Calculated properties

We ran optB88-vdW on HfNbN2 in P-6m2 (on the lattice of TiNbN2) and found that its calculated bandgap is 0.00 eV.

When ZnSnPAs in I212121 (-3% biaxial strain in the (001) plane) is calculated with GLLB-SC, the calculated bandgap is 0.59 eV.

We ran DFT (PBE) on Nb2PAsS6 in Cm and found that its calculated bandgap is 0.00 eV.

When trigonal Te in P3221 is calculated with PBE+D3(BJ), the density is 6.614 g cm⁻³, the mean distance to the closest neighbouring atom is 2.917 Å, the lattice constant a is 4.310 Å, the length of lattice vector c is 5.975 Å and the shortest Te–X distance (X any atom) is 2.917 Å. Experimentally, Te (P3221) has a density of 6.24 g/cm³ (hexagonal-rhombohedral, metallic) and a = 4.457, c = 5.926 Å (α (γSe type), 298 K).

When rhombohedral MnNiC₂O₆ in R3̄, No. 148 is calculated with PET-OMat-S (machine-learned potential), the single-crystal elastic constant C44 is 43.90 GPa, the Poisson's ratio (Voigt–Reuss–Hill average) is 0.290, the vL (polycrystal) is 6.833 km/s, the polycrystalline transverse sound velocity is 3.713 km/s and the elastic-constant Debye temperature TD is 571.9 K.

We ran DFT-LDA on hexagonal W₅N₆ in P6₃/mcm, No. 193 and found that its calculated bandgap is 0.00 eV.

When orthorhombic ordered Sn₀.₅Ge₀.₅Te in Pmn2₁, No. 31 is calculated with DFT-LDA, the density of states N(E) averaged over approximately EF ± 0.2 eV is 0.077 states/eV per atom.

When orthorhombic Sr₃Fe₂O₅ in Immm, No. 71 (-1% biaxial strain in the (001) plane) is calculated with HSEsol (remark: doubtful), the net magnetization is 0.80 μ_B/atom.

We ran HSE06 hybrid DFT on tetragonal ordered InSb₀.₅As₀.₅ in P4̄m2, No. 115 (+3% uniaxial strain along [001]) and found that its calculated bandgap is 0.00 eV. When InSb0.5As0.5 (alloy, zinc blende, F-43m) is measured, the band gap is 0.11 eV (film, 5 K, magneto-infrared transmission).

When ReWS2Se2 in P3m1 is calculated with PBE+D3(BJ), the density is 8.937 g cm⁻³, the mean distance to the closest neighbouring atom is 2.443 Å, the lattice constant a is 3.187 Å, the length of lattice vector c is 12.50 Å and the mean bond length between the Re site and its 6 nearest neighbours is 2.473 Å.

When Ti2Sn3O10 in Cmmm is calculated with DFT (PBE), the ΔHf is -2.15 eV/atom.

When M'-yttrium orthotantalate in P2/c, No. 13 (-2% uniaxial strain along [001]) is calculated with revPBE, the calculated minimum direct band gap is 4.428 eV. In experiments on unstrained YTaO4 (C2/c), the band gap is 5.0 eV (transmittance).

We ran PET-OMat-S (machine-learned potential) on tetragonal ZnCr₂O₄ (zinc chromite) in I4₁/amd, No. 141 (+1.5% biaxial strain in the (001) plane) and found that its atomic volume is 11.1 Å³ per atom. In the lab, unstrained ZnCr2O4 (Fd-3m) shows a volume of 10.32 Å³/atom (298 K, diffraction).

When orthorhombic SrYPd₄C₄ in F222, No. 22 is calculated with DFT (PBEsol), the density is 7.532 g cm⁻³, the mean distance to the closest neighbouring atom is 2.161 Å, the lattice constant a is 6.649 Å, the unit-cell edge length b is 9.217 Å, the length of lattice vector c is 9.358 Å and the mean bond length between the Pd site and its 4 nearest neighbours is 2.130 Å.

When tetragonal Cs₂SnGeI₆ in P4/m, No. 83 (-3% uniaxial strain along [001], other dimensions held) is calculated with DFT (PBE), the mean distance to the closest neighbouring atom is 3.207 Å, the minimum distance from Ge to its nearest neighbors is 2.990 Å and the maximum distance from Ge to its first-shell neighbors is 3.029 Å.

When a 2D form of TiOCl (titanium(III) oxide chloride) is calculated with AM05, the calculated bandgap is 0.00 eV.

When orthorhombic Ti₃N₂O₃ in Cmc2₁, No. 36 is calculated with PET-OMat-S (machine-learned potential), the atomic volume is 11.7 Å³ per atom.

We ran DFT-LDA on hcp cobalt metal (at 20 GPa) and found that its calculated bandgap is 0.00 eV. In the lab, Co (P63/mmc) at ambient pressure shows a band gap of 0 eV (a metal, no gap).

When hexagonal Ba₃VIr₂O₉ in P6₃/mmc, No. 194 is calculated with PBE+U, the ΔHf is -2.32 eV/atom.

We ran PET-OMat-S (machine-learned potential) on orthorhombic Na₂LiAg₂F₅ in Imm2, No. 44 (at 12 GPa) and found that its atomic volume is 11.4 Å³ per atom.

We ran rSCAN on ZrAl in P4/mmm and found that its calculated bandgap is 0.00 eV. Experiment gives ZrAl (Cmcm) a band gap of 0 eV (metallic, no gap).

We ran DFT (PBE) on orthorhombic MnV₂C₂ in Pbam, No. 55 and found that its net magnetization is 0.00 μ_B/atom.

We ran DFT (PBE) on HfGa in P-6m2 (remark: without LO-TO splitting) and found that its highest-frequency Γ mode without LO–TO splitting is 213 cm^-1.

We ran PBE+D3(BJ) on cubic ordered GaAs₀.₇₅P₀.₂₅ in P4̄3m, No. 215 and found that its atomic volume is 22.4 Å³ per atom.